DFT results

At the r2SCAN level, Hf2FeCu [P4/mmm] shows a net moment of 0.14 μB per atom.
According to PBEsol+SOC, Fe1 Ni4 [#87] has a net moment of 1.02 μB per atom. In experiments on Fe1 Ni4 (fcc, Fm-3m), the saturation moment per atom is 1 μB (0 K).
According to PBEsol, Co3 Pd1 [#187] has a net moment of 1.35 μB per atom.
According to PBEsol, the (001) surface of YFeF6 [Fm-3m] (4.1 Å film) has a net moment of 0.62 μB per atom.
According to r2SCAN, Ga5 Mn2 [#127] has a net moment of 0.71 μB per atom. Experimentally, it has a saturation moment per atom of 0.3871 μB (magnetisation measurement).
According to HSE06, Co3 O12 Te4 Zn1 [#2] (remark: not the ground state) has a net moment of 0.45 μB per atom.
At the r2SCAN level, the B1 Co5 Si2 (101) surface [#140] (3.8 Å film) shows a net moment of 0.86 μB per atom.
According to AM05, a slab cut parallel to the (001) plane of Fe4 Sn6 Y1 (about 9 Å thick (on the ordered crystal's own axes), with Ge for the outermost Sn) has a net moment of 0.56 μB per atom.
At the PBEsol level, Mn2 Rh3 Si1 [#65] shows a net moment of 1.50 μB per atom.
According to LDA, As1 S1 U1 [#129] has a net moment of 0.71 μB per atom. Measurements on it find a saturation moment per atom of 0.39 μB (4.2 K, spontaneous moment from easy-axis magnetisation).
According to optB86b-vdW+U, B2 Co2 Sm1 [#139] has a net moment of 1.19 μB per atom.
At the PBEsol level, the (100) surface of Fe2Pt3 [Fdd2] (4.6 Å film) shows a net moment of 1.52 μB per atom.
According to BLYP, Ba3 Fe2 O9 Pb1 [#164] has a net moment of 0.53 μB per atom.
According to r2SCAN, the orthorhombic perovskite NaCoF<sub>3</sub> (100) surface (11.2 Å film) (remark: not the ground state) has a net moment of 0.60 μB per atom.
According to HSE06, Co1 Cu7 [#11] has a net moment of 0.25 μB per atom.
At the HSE12s level, Ce1 In1 Pd2 [#194] (remark: doubtful: the run may have ended in a false, metastable or unconverged electronic or spin state) shows a net moment of 0.17 μB per atom.
At the LDA level, Fe2CoNiGe8 [Immm] shows a net moment of 0.10 μB per atom.
According to vdW-DF2, the Mn3 Pt1 Rh2 (10-10) surface [#164] (7.4 Å film) has a net moment of 2.11 μB per atom.
According to PBEsol, the As2 Cu1 Mn2 O8 (001) surface [#2] (18.5 Å film) has a net moment of 0.69 μB per atom.
At the r2SCAN level, the Cu4 Ge2 Mn3 (10-10) surface [#189] (17.9 Å film) shows a net moment of 1.25 μB per atom.
At the HSE06 level, trirutile-type nickel antimonate shows a net moment of 0.22 μB per atom.
According to LDA, the Ca1 Mn1 P2 Rh1 (100) surface [#119] (7.9 Å film) (remark: doubtful) has a net moment of 0.12 μB per atom.
According to r²SCAN+D3(BJ), the Cu1 O8 P2 Zn2 (001) surface [#2] (12.3 Å film) has a net moment of 0.08 μB per atom.
At the r2SCAN level, Cl1 Eu1 F1 [#129] shows a net moment of 2.33 μB per atom.
According to r2SCAN, the (110) surface of ScCo [Pm-3m] (6.5 Å film) (remark: doubtful) has a net moment of 0.38 μB per atom.
According to optB88-vdW, the (010) surface of VGaO3 [Cmcm] (18.1 Å film) (remark: not the ground state) has a net moment of 0.40 μB per atom.
At the LDA level, the (11-20) surface of BaNbRhO6 [P312] (10.5 Å film) shows a net moment of 0.11 μB per atom.
At the r2SCAN level, Au3 Er2 Ru1 Sn2 [#115] shows a net moment of 0.83 μB per atom.
According to HSE06, the Fe1 Ni3 Pd1 (100) surface [#2] (8.2 Å film) has a net moment of 1.27 μB per atom.
At the HSE06 level, La1 O6 Os1 Ra2 [#225] (remark: not the ground state) shows a net moment of 0.30 μB per atom.
At the HSE12s level, the O6 Ta1 Ti2 (11-20) surface [#162] (7.4 Å film) shows a net moment of 0.11 μB per atom.
According to PBEsol, the (001) surface of FeSbSe [P21/c] (11.3 Å film) has a net moment of 0.08 μB per atom.